{"formula": "ScCuTe₂", "sg": "No. 160", "xc": "rMS-RPBEl", "remark": "doubtful: the gap is so narrow that the bands may be crossed or inverted", "computed Eg [eV]": 0.1}
{"formula": "Ag₆AsPS₈", "sg": "No. 6", "case": "-0.8% [100] uniaxial strain", "xc": "DD-PBE0", "computed Eg [eV]": 1.8}
{"formula": "NaPrSe₂", "sg": "No. 166", "xc": "PBEsol+U", "computed Eg [eV]": 0.0}
{"formula": "LiKSO₄", "sg": "No. 82", "xc": "TM", "computed Eg [eV]": 5.3}
{"formula": "Pb₃Sn₃S₄Se₂", "sg": "No. 156", "case": "+2% [0001] uniaxial strain, lateral dimensions fixed", "xc": "B3PW91", "computed Eg [eV]": 1.0}
{"formula": "Se4O9", "sg": "R-3", "case": "-3% biaxial strain in the (0001) plane, other dimensions held", "xc": "HSE06+D3(BJ)", "computed Eg [eV]": 3.4}
{"formula": "LaLuO3", "sg": "Pnma", "case": "+2% biaxial strain in the (001) plane, other dimensions held", "xc": "r2SCAN-L", "computed Eg [eV]": 4.3, "lab value": "LaLuO3 (Pnma): optical gap 5.6 eV (at an unstated temperature, on a single crystal)"}
{"formula": "wurtzite zinc sulphide", "xc": "DD-r2SCANH", "computed Eg [eV]": 3.9, "lab value": "band gap 3.91 eV (2H, 2 K, gap at Gamma)"}